First-principles data

Crystal	Symmetry	Case	observed	Method	Remark	Net magnetic moment [μB/atom]
LiCo3O6	C2/m	+1% biaxial strain in the (001) plane	-	vdW-DF-C09	-	0.2
BaSrNiWO₆	F4̄3m	-1.6% uniaxial strain parallel to [001]	-	PBEsol+U	-	0.2
BaYMn2O5	P4/mmm	-	BaYMn2O5 (P4/nmm): saturation moment per atom 0.1056 μB (powder, magnetization)	PBEsol	not the ground state	0.9
intermetallic ScMoMnCo	P4mm	-	-	PBE	-	0.3